1. S2 Se2 Sn1 W1 (P-3m1, no. 164): vdW-DF2 minimum optical phonon frequency ω_min at the Γ point (imaginary modes negative) 27.89 cm-1
2. AlB2-type hafnium diboride, +1.5% axial strain in the [11-20] direction: rev-vdW-DF2 V/N 10 Å^3/atom; vs measured: unstrained HfB2 (P6/mmm): volume 9.90 Å³/atom (diffraction)
3. Cd1 Cl6 Cs2 Ge1 (Fm-3m, no. 225): r2SCAN mh* (harmonic average over directions) 0.619 m0
4. YCo2Ge2 (I4/mmm), -1.5% biaxial strain in the (001) plane: r2SCAN V/N 15 Å^3/atom